First-principles data

We ran Stillinger-Weber (force field) on tetragonal ordered HgSe₀.₈Te₀.₂ (I-4m2) (uniaxially strained by +0.5% along [100]) and found that its E(ε) − E(0) is 0.106 meV per atom and its uniaxial stress (tension positive) is 0.233 GPa.
When rhombohedral RbAuC₂N₂ (R-3) ((0001) plane strained biaxially by +0.8%) is calculated with PET-OMat-S (machine-learned potential), the atomic volume is 28 Å3/atom. Experiment gives unstrained RbAuC2N2 (C2/c) a volume of 22.07 Å³/atom (diffraction).
When rhombohedral CdPtBr₆ (R-3m) is calculated with PBE+D3(BJ), the calculated bandgap is 1.0 eV.
When 4H-SiC (7.5 GPa) is calculated with DFT-PBEsol, the relative volume variation is -3.120 %.
When monoclinic Sc₂InAl₃Mg₃O₁₂ (Cm) ((001) plane strained biaxially by +1%) is calculated with DFT-PBEsol, the CBM effective mass is 0.40 m0.
We ran DFT-PBE on Cs2NaAuCl6 (I4/mmm) and found that its atomic volume is 33 Å3/atom.
When orthorhombic MoZr₂TiSi₈ (Amm2) (under +3.6% shear between [100] and [001]) is calculated with MACE-MPA-0 (machine-learned potential), the E(ε) − E(0) is 6.000 meV per atom and the shear stress τ is 3.468 GPa.
We ran DFT (r2SCAN) on a 2D sheet of TaMoSe₄ (remark: without LO-TO splitting) and found that its ω_max(Γ) is 310 cm-1.
We ran PET-OMAD-S (machine-learned potential) on trigonal Ag₉Sn₅ (P3m1) and found that its atomic volume is 20 Å3/atom.
When trigonal ordered In₀.₂₅Ga₀.₂₅Al₀.₅N (P3m1) ((0001) in-plane biaxial strain of +2%, no out-of-plane cell relaxation) is calculated with DFT-PBE, the directional harmonic mean hole mass ⟨1/mh*⟩⁻¹ is 0.630 m0, the E(ε) − E(0) is 11.44 meV per atom and the average of the two in-plane principal stresses (tension taken as positive) is 7.284 GPa.
We ran HSE06@PBE on trigonal ordered In₀.₆₂₅Ga₀.₃₇₅Se (P3m1) and found that its calculated smallest direct gap is 1.017 eV.
When monoclinic ordered Ge₀.₇₅Sn₀.₂₅ (P2₁/m) ((001) plane strained biaxially by +0.8%) is calculated with DFT (LDA), the average DOS within approximately ±0.2 eV of the Fermi level is 0.097 states/eV per atom, the E(ε) − E(0) is 1.272 meV per atom and the average of the two in-plane principal stresses (tension taken as positive) is 1.026 GPa.